Computed values

Hg2CuBS4 (No. 82), +1.5% uniaxial strain along [100] | vdW-DF3-opt1 | volume: 19.1 Å³/atom
A15 Cr3Ge, -4.5% biaxial strain in the (111) plane | DFT-PBEsol | volume: 11.0 Å³/atom
CsLiGeF6 (P312) | hybrid DFT (HSE06) | volume: 17.1 Å³/atom
ordered CaS0.75Se0.25 (No. 221) | PET-OMAD-S (machine-learned potential) | volume: 23.1 Å³/atom
MoP2 (Cmc21) | DFT (LDA) | volume: 14.3 Å³/atom
Ga2GeTe (No. 122), +2% biaxial strain in the (001) plane | CAM-B3LYP | volume: 27.4 Å³/atom
B6AsN5 (P31m) | DFT-PBEsol | volume: 7.0 Å³/atom
WTiN2 (No. 25) | DFT (LDA) | volume: 9.5 Å³/atom
InAg2Au2 (No. 12) | rMS-RPBEl | volume: 17.9 Å³/atom
palladium (No. 225), -1.6% uniaxial strain along [111] | rSCAN | volume: 14.9 Å³/atom; vs expt.: unstrained Pd (Fm-3m): volume 14.75 Å³/atom (diffraction)
AlSc2N3 (No. 139), +1.5% uniaxial strain along [001] | GAM | volume: 10.8 Å³/atom
tetragonal scheelite bismuth vanadium tetraoxide | HSEsol | volume: 12.3 Å³/atom; vs expt.: BiVO4 (Pbcn): volume 13.46 Å³/atom (diffraction)